Computed values

1. VPd₆Au₂ [C2/m]: SOGGA magnetization M 0.08 μ_B/atom
2. MnCoSi [I4mm], on the lattice of MnCoGe: LDA (VWN) magnetization M 0.90 μ_B/atom
3. LaVO₃ [C2/m]: DFT (r2SCAN) magnetization M 0.00 μ_B/atom
4. CsCrAs2S7 [C2]: DFT-LDA (remark: not the ground state) magnetization M 0.27 μ_B/atom
5. CoRh [Pnma]: DFT (r2SCAN) magnetization M 1.47 μ_B/atom
6. V₅Te₄ [I4/m]: optB88-vdW magnetization M 0.06 μ_B/atom
7. Zr₂MnS₄ [Fd3̄m], spins alternating (001) planes: SCAN+rVV10 magnetization M 0.00 μ_B/atom
8. Mg₄FeSTe₄ [I4̄]: AM05 magnetization M 0.40 μ_B/atom
9. Ti3VS3Se5 [P3m1], on the lattice of Mo3VS3Se5: GAM magnetization M 0.08 μ_B/atom
10. MnCo₂InN [P4/mmm]: DFT (PBEsol) magnetization M 0.71 μ_B/atom
11. VOF₂ [Imm2], spins up-up-down-down: HSE06+D3(BJ) magnetization M 0.00 μ_B/atom
12. CoPdNi [Imm2]: DFT (PBEsol) magnetization M 0.93 μ_B/atom
13. full-Heusler MnFe₂Si: DFT (r2SCAN) magnetization M 0.75 μ_B/atom; vs observed: saturation moment per atom = 0.625 μB (isothermal magnetization at 100 K)
14. RbPrO₂ [R3̄m]: DFT (r2SCAN) magnetization M 0.50 μ_B/atom
15. RbCuMnTe₂ [I4̄m2], +2.4% uniaxial strain along [001], other dimensions held: SCAN+rVV10 magnetization M 1.00 μ_B/atom
16. C₁₀H₈Cl₂CuI₂N₂ [P1̄], +1% uniaxial strain along [100]: HSE06+D3(BJ) magnetization M 0.04 μ_B/atom
17. MnFeCo₆ [Cmmm]: hybrid DFT (HSE06) magnetization M 2.22 μ_B/atom
18. La₂Mn₂Al₂C [C2/m]: DFT (r2SCAN) magnetization M 0.83 μ_B/atom
19. FeCoGa [I4mm]: DFT (PBEsol) magnetization M 1.14 μ_B/atom
20. FeCo4In5 [P4/mmm]: DFT (PBEsol) (remark: doubtful) magnetization M 0.33 μ_B/atom
21. Co₂PtNi [P4/mmm], -2.4% biaxial strain in the (001) plane, other dimensions held: OFR2 magnetization M 1.14 μ_B/atom
22. NdScOS₂ [P4/nmm]: DFT (PBEsol) magnetization M 0.56 μ_B/atom
23. BaRuO₄ [I4₁/a], on the lattice of CaRuO4: MS1 magnetization M 0.33 μ_B/atom
24. Ni₅Cu [P6̄m2]: optB88-vdW magnetization M 0.44 μ_B/atom
25. Fe₄PtPd [F4̄3m], spins up-up-down-down: mBEEF magnetization M 0.00 μ_B/atom
26. Co [Fm3̄m], -2% uniaxial strain along [001]: HISS magnetization M 1.76 μ_B/atom; vs observed: unstrained Co (fcc, Fm-3m): saturation moment per atom = 1.7 μB (approximate value)
27. UFeGa5 [P4/mmm], +3% uniaxial strain along [110]: DFT (PBEsol) (remark: doubtful) magnetization M 0.16 μ_B/atom
28. CaNiO2 [P4/mmm], at 12 GPa: LDA (VWN) magnetization M 0.08 μ_B/atom
29. FeAuBi₄ [P2/m]: AM05+SOC magnetization M 0.24 μ_B/atom
30. RbIrPO₆ [P312]: PBEsol+SOC magnetization M 0.09 μ_B/atom
31. MgLa₂CoO₆ [R3̄], +1.6% uniaxial strain along [0001]: PBEsol+SOC magnetization M 0.10 μ_B/atom
32. RuCo₆ [C2/m], -0.5% biaxial strain in the (100) plane: DFT (PBEsol) (remark: doubtful) magnetization M 1.26 μ_B/atom